Simulation summary

Compound, Space group, Functional, Result, experiment
Na3BN2, P42/mnm, HSE06, computed direct gap Eg^dir 2.97 eV, -
BeSiO3, Ibca, HSE06, computed direct gap Eg^dir 7.60 eV; mass density 2.61 g/cc; energy relative to competing phases 39 meV per atom, -
Cs6GaSb3, P21/m, HSE06, computed direct gap Eg^dir 1.35 eV, -
Sc2CI2, P-3m1, HSE06, computed direct gap Eg^dir 1.97 eV, -
Cs2Mn3S4, Ibam, r2SCAN+rVV10, computed direct gap Eg^dir 2.31 eV, -
MgCdB2O5, P1, HSE06, computed direct gap Eg^dir 4.65 eV, -
Cu3Mn2O4F2, C2/m, r2SCAN, computed direct gap Eg^dir 0.11 eV, -
CsLiCoS2, P21/c, r2SCAN, computed direct gap Eg^dir 1.47 eV, -
Cs2VO2(AsO4), Pmc21, r2SCAN, computed direct gap Eg^dir 3.72 eV, -
Ra2BiPaO6, R-3, HSE06, computed direct gap Eg^dir 4.08 eV, -
Fe2TiS4, C2/m, r2SCAN, computed direct gap Eg^dir 0.27 eV, -
Li2CO3 (lithium carbonate), Cm, r2SCAN0, computed direct gap Eg^dir 8.54 eV; mass density 2.23 g/cc; energy relative to competing phases 25 meV per atom, "Li2CO3 (C2/c): optical gap 7.5 eV (roughly, between 7.1 and 7.6 eV by the onset's assumed shape, at 295 K, by reflection electron energy loss spectroscopy); Li2CO3 (monoclinic, C2/c): density 2.11 g/cm³"